DFT results

Task: estimate the vdW-DF-cx result for MgIn2S4 (Imma).
Answer: formation energy -0.88 eV per atom

Q: What does DFT-LDA give for NbSe3 (P21/m)?
A: The formation energy is -0.73 eV per atom.

Q: What does HSE06+D3 give for calcite-type FeCO3 (remark: D3 may have made this false)?
A: The formation energy is -1.62 eV per atom.
Experimentally, FeCO3 (R-3c) has a formation enthalpy of -740.57 kJ/mol (siderite, 298 K).

Q: What does HSEsol give for LaRu4Sb12 (Im-3)?
A: The formation energy is -0.52 eV per atom.

Q: What does revPBE give for RbSc(SeO3)2 (P63mc)?
A: The formation energy is -1.62 eV per atom.

Q: What does r2SCAN+D4 give for MnAl2O4 spinel?
A: The formation energy is -2.99 eV per atom.
As measured, it has a formation enthalpy of -501.4 kcal/mol (spinel, 298 K).

Q: What does optB86b-vdW give for rhombohedral BiI3 (R-3)?
A: The formation energy is -0.45 eV per atom.
When it is measured, the formation enthalpy is -150.7 kJ/mol (298 K).

Q: What does DFT (PBE) give for A15 Mo3Ga?
A: The formation energy is -0.16 eV per atom.
Measurements on it find a formation enthalpy of -66.4 kJ/mol, or -0.172 eV/atom (powder, high-temperature direct synthesis calorimetry).

Task: estimate the rev-vdW-DF2 result for Heusler Ru2TiSn.
Answer: formation energy -0.56 eV per atom

Q: What does vdW-DF3-opt2 give for C15 HfCo2?
A: The formation energy is -0.40 eV per atom.
Experimentally, it has a formation enthalpy of -118 kJ/mol (by direct synthesis calorimetry).

Task: estimate the MS2 result for La3Ni (Pnma).
Answer: formation energy -0.13 eV per atom
Experiment gives it a formation enthalpy of -52.1 kJ/mol, or -0.135 eV/atom.

Q: What does r2SCAN+rVV10 give for CeSn3 (Pm-3m)?
A: The formation energy is -0.58 eV per atom.
In the lab, it shows a formation enthalpy of -234.4 kJ/mol, or -0.6073 eV/atom (powder, direct calorimetry).

Task: estimate the r2SCAN meta-GGA result for NdFeO3 (Pnma).
Answer: formation energy -2.75 eV per atom
Measurements on it find a formation enthalpy of -1362 kJ/mol (298.15 K).

Task: estimate the rVV10 result for Tm2CdS4 thiospinel.
Answer: formation energy -1.74 eV per atom

Q: What does optB86b-vdW give for TiS3 (P21/m)?
A: The formation energy is -1.09 eV per atom.

Q: What does r2SCANh give for LiBH4 (Pnma)?
A: The formation energy is -0.38 eV per atom.
As measured, it has a formation enthalpy of -190.8 kJ/mol, or -0.3296 eV/atom (298 K).